hexagonal MnPtGa (P63/mmc): calculated and measured properties

Net moment: calculated: r2SCANh 1.417 μB/atom; MS0 1.341 μB/atom; HSE06 1.39 μB/atom; r2SCAN+SOC 1.353 μB/atom; LDA 1.144 μB/atom; r2SCAN+D4 1.35 μB/atom; r²SCAN 1.357 μB/atom; HSE06+D3 1.417 μB/atom; AM05 1.225 μB/atom; optB88-vdW 1.175 μB/atom; PBE0 1.457 μB/atom; PBE 0 μB/atom; LAK 1.367 μB/atom; PBEsol 1.145 μB/atom | measured: 1.1 μB/atom (saturated by a field of about 0.5 T along c, from 2 to 50 K, by magnetometry, on a single crystal); 1.05 μB (saturation moment per atom, Ni2In type, powder, magnetometry)
Lattice constant a: calculated: OFR2 4.294 Å; vdW-DF2 4.464 Å; PBE0 4.366 Å; r2SCANh 4.341 Å; PBE 4.347 Å; LDA 4.249 Å; r2SCAN+rVV10 4.312 Å; HSE06 4.363 Å; r²SCAN 4.322 Å; PBEsol 4.289 Å; LAK 4.38 Å; HSE06+D3 4.318 Å; B3LYP 4.403 Å; PBE+D3 4.305 Å | measured: 4.331 Å (300 K, neutron powder diffraction); 4.328 Å (diffraction)
Volume: calculated: LDA 13.69 Å³/atom; PBE 15.07 Å³/atom; r²SCAN 15.08 Å³/atom; BEEF-vdW 15.55 Å³/atom; HSE06 15.38 Å³/atom; r2SCAN+rVV10 14.87 Å³/atom; PET-OMat (a learned potential that was trained on PBE), at its own relaxed structure and not DFT's 15.08 Å³/atom; PBE0 15.49 Å³/atom; BLYP 16.03 Å³/atom; RPBE 15.6 Å³/atom; optB88-vdW 14.84 Å³/atom; PET-OMATPES (a learned potential that was trained on r2SCAN), at its own relaxed structure and not DFT's 15.11 Å³/atom; PBEsol 14.31 Å³/atom; PET-OMat-S (machine-learned potential) 15.08 Å³/atom | measured: 15.08 Å³/atom (diffraction)
Lattice constant c: calculated: rev-vdW-DF2 5.476 Å; r2SCAN+D3 5.534 Å; AM05 5.383 Å; optB88-vdW 5.529 Å; PBE 5.531 Å; r2SCAN+rVV10 5.541 Å; PBE0 5.632 Å; PBEsol 5.39 Å; BEEF-vdW 5.604 Å; LDA 5.255 Å; HSE06 5.64 Å; revPBE 5.6 Å; r²SCAN 5.588 Å; RPBE 5.623 Å | measured: 5.583 Å (single crystal, 300 K, single-crystal X-ray diffraction); 5.576 Å (diffraction)